DFT results

In experiments on SnI2O6F2 (P21), the volume is 14.82 Å³/atom (293 K, diffraction). rVV10 gives SnI2O6F2 [P21] a volume per atom of 15.0 Å³/atom.